Ca2Cu4Si3P in P4mm, neutral Cu-on-Si antisite (site 3 of 3), 40-atom cell | LDA | density of states N(E) averaged over approximately E_F ± 0.4 eV 0.278 states/eV per atom
Pt3PdSe8 in R-3m | rVV10 | bulk modulus 44 GPa
Ba6Ga5N in R-3c, Cd_{Ga} (4-fold site), 1-in-10 replacement | r²SCAN+SOC (remark: doubtful: it includes the strain energy of another functional's geometry) | substitution energy E_sub 0.62 eV
Hf2Co6B in Fm-3m | PET-OMat-S (machine-learned potential) | enthalpy of formation -0.44 eV/atom
BaAuAgGe2 in I-4m2, (100) surface, 6.9 Å film | HSE06 | calculated band gap E_g 0.00 eV
CaIr2Ge2 in I4/mmm | HSE06 | density of states N(E) averaged over approximately E_F ± 0.4 eV 0.231 states/eV per atom
Co2Ni in I4_1/amd | HSE06 | calculated band gap E_g 0.00 eV
MgInVCl6 in P312, (11-20) surface, 12.6 Å film | mBEEF | largest on-site spin moment 1.981 μ_B
Au2Ag in I4/mmm, O_{i}^0, Ag-rich limit, 27-atom supercell | SevenNet-l3i5 (machine-learned potential) | formation energy E_f 0.58 eV
LiNbO3-type MgTiO3 in R3c, Mo_{Ti}, 1-in-8 replacement | PBE0 | calculated electronic gap between occupied and empty levels 2.485 eV | cell spin magnetic moment 2 μ_B | largest on-site spin moment 1.628 μ_B
In2Te5 in C2/m | PET-MAD-S 1.6+D3(BJ) (machine-learned potential) | volume per atom 34.1 Å³ per atom [expt.: In2Te5 (C2/c): volume 35.19 Å³/atom (diffraction)]
Hf5NbFe4 in P4/mmm, (101) surface plane, 12.2 Å thick layer | N12 (remark: doubtful) | density of states N(E) averaged over approximately E_F ± 0.2 eV 0.842 states/eV per atom
NbAsSe5 in P2_1/m | r²SCAN+D3(BJ) | enthalpy of formation -0.48 eV/atom
α-GaBr2, (001) surface plane, 10.0 Å thick layer | PBEsol | calculated lowest direct bandgap 2.793 eV
Ho2O3 in P-3m1 | r2SCAN (remark: not the ground state) | enthalpy of formation -3.90 eV/atom [expt.: Ho2O3 (Ia-3): formation enthalpy -449.5 kcal/mol (298 K, combustion calorimetry)]
HfGa2 in Cmmm, (100) surface, 3.9 Å film | PBEsol | density of states N(E) averaged over approximately E_F ± 0.2 eV 0.757 states/eV per atom